Computed values

MoFeCo2P2 (space group P-62m), +3% uniaxial strain along [0001]; r2SCAN (remark: doubtful); volume 11.6 A^3/atom
Al10 Cu1 Pt4 (space group I4/mmm), -2.4% strain applied along the [110] axis; EAM (force field); volume 16.9 A^3/atom
Hf1 N2 O1 Zr1 (space group Cm); PBEsol; volume 11.8 A^3/atom
Al1 C4 Si1 Ti6 (space group P-6m2), under an applied pressure of 4 GPa; MACE-MPA-0 (machine-learned potential); volume 12.1 A^3/atom
Cu1 F3 Sr1 (space group P2/m); PBE; volume 21.5 A^3/atom
Hg1 Pd5 (space group P3m1), biaxially strained by +0.5% in the (11-20) plane; SevenNet-0 (machine-learned potential); volume 16.5 A^3/atom
ordered Hf0.6Ti0.4N (space group R-3m), +1% strain applied along the [11-20] axis; MACE-MPA-0 (machine-learned potential); volume 10.9 A^3/atom
S3 Sb2 (space group C2/m); PET-OMat-S+D3(BJ) (machine-learned potential); volume 24.1 A^3/atom [experiment: S3 Sb2 (Pnma): volume = 24.25 Å³/atom (diffraction)]
ordered In0.5Ga0.5S (space group R3m); PBEsol+D3(BJ); volume 22.4 A^3/atom
ordered Cd0.5Zn0.5O (space group P-4m2); CHGNet 0.3.0 (machine-learned potential); volume 14.6 A^3/atom
InAgO (space group P-42m); SevenNet-0 (machine-learned potential); volume 20.9 A^3/atom
LaIr3Si2 (space group P6/mmm), -2% biaxial strain in the (0001) plane; PBE; volume 16.6 A^3/atom
Ag6 Mo1 (space group Fm-3m), -0.5% strain applied along the [111] axis; EAM (force field); volume 19.0 A^3/atom
Ba2SnZrO6 (space group P4/mmm); PBEsol; volume 14.3 A^3/atom
Na2 O6 Ti1 W1 (space group P4/mmm); r2SCAN; volume 11.6 A^3/atom
TiNb3Co8 (space group P-4m2); MACE-MPA-0 (machine-learned potential); volume 12.7 A^3/atom